Simulation summary

In experiments on unstrained Zn2NCl (Pna21), the band gap is 3.21 eV. With HSE06, we obtain for Zn<sub>2</sub>NCl [P3m1] (+1% (0001) biaxial strain) a theoretical E<sub>g</sub> of 1.14 eV.

Calculations on Mn<sub>5</sub>Nb<sub>5</sub>Si<sub>6</sub> [P31m] (at a pressure of 4 GPa) with PBE yield a theoretical E<sub>g</sub> of 0.00 eV.

When unstrained SiC (6H, P63mc) is measured, the band gap is 2.86 eV (298 K, indirect). With r2SCAN, we obtain for 6H-SiC [P63mc] (+0.5% biaxial strain in the (0001) plane) a theoretical E<sub>g</sub> of 2.39 eV.

Calculations on Ni4GeS8 [F-43m] with HSE06 yield a theoretical E<sub>g</sub> of 0.00 eV.

In the lab, SnO (P4/nmm) shows a band gap of 0.7 eV (indirect, approximate). Calculations on alpha-tin(II) oxide with rVV10 yield a theoretical E<sub>g</sub> of 0.38 eV.

With HSE06, we obtain for Li7TaAs4 [C2/c] a theoretical E<sub>g</sub> of 2.14 eV.

Calculations on SnSi2 [Fm-3m] with SCAN yield a theoretical E<sub>g</sub> of 0.00 eV.

Experimentally, HfTiO4 (orthorhombic, Pbcn) has an optical gap of 3.42 eV (nanostructure, nanocrystalline sputtered film, allowed indirect transition, optical transmission). With PBE, we obtain for hafnium titanate [P-4m2] (at a pressure of 6 GPa) a theoretical E<sub>g</sub> of 2.39 eV.

With PW91, we obtain for Ti<sub>3</sub>C<sub>2</sub> MXene [P6<sub>3</sub>/mmc] a theoretical E<sub>g</sub> of 0.00 eV.

Experimentally, AlSb (F-43m) has a band gap of 1.58 eV (indirect). Calculations on wurtzite aluminium antimonide [P6<sub>3</sub>mc] with PBE yield a theoretical E<sub>g</sub> of 1.01 eV.

In the lab, TiAs (P63/mmc) shows a band gap of 0 eV (metallic, no gap). With WC, we obtain for titanium monoarsenide [Fm-3m] a theoretical E<sub>g</sub> of 0.00 eV.

With SCAN, we obtain for a sheet of WMoSe4 (-2% biaxial strain in its plane) a theoretical E<sub>g</sub> of 1.58 eV.